Computed values

In the lab, Ni1 Si1 Ti1 (Pnma) shows a volume of 13.19 Å³/atom (diffraction). When Ni1 Si1 Ti1 (space group P-62m) is calculated with SevenNet-0 (machine-learned potential), the volume per atom is 13.1 Å³/atom.
We ran PBEsol on Tb1 Zn3 (space group Pnma) and found that its volume per atom is 17.5 Å³/atom.